LiTiF4 (I41md) / HSE06 / theoretical band gap: 2.96 eV
Na2MgSnS4 (I-4) / r²SCAN+rVV10 / volume: 24.8 Å³/atom
Cs2NiPdCl6 (P4/mmm) / r²SCAN+U+rVV10 / magnetic moment: 0.00 μB/atom
BaTc2Sb2 (I4/mmm) / r²SCAN+rVV10 / formation energy: -0.29 eV/atom
Li8Zr2N5 (Imm2) / r2SCAN / magnetic moment: 0.00 μB/atom
Th4U3Tc3 (P63mc), no spin / r2SCAN / density: 12.91 g/cm³ / cohesive energy: 5.92 eV/atom / states at Fermi level: 1.215 per eV per atom
Lu2S3 (Pnma) / HSE06 / theoretical band gap: 1.48 eV [measured: Lu2S3 (R-3c): band gap = 3.2 eV]
Na2ZnO2 (Ibam), compare: structure / RPBE against the same structure / energy in RPBE above the lower structure in its try's report: 17 meV per atom
LuBi3O4Se2 (Amm2) / an optimally tuned hybrid (PBE-based) / tuned share of exact exchange at short range: 25.0 % / spread of the Wannier function that it's tuned on: 3.48 Å²
Hf7Ge2O18 (P321) / HSE06 / theoretical least direct gap: 5.68 eV / density: 8.90 g/cm³
RbAuF6 (P42/mcm) / r2SCAN / density: 4.51 g/cm³ / cohesive energy: 2.86 eV/atom
Ba3Co(CN)3 (P63/m) / PBE / volume: 20.8 Å³/atom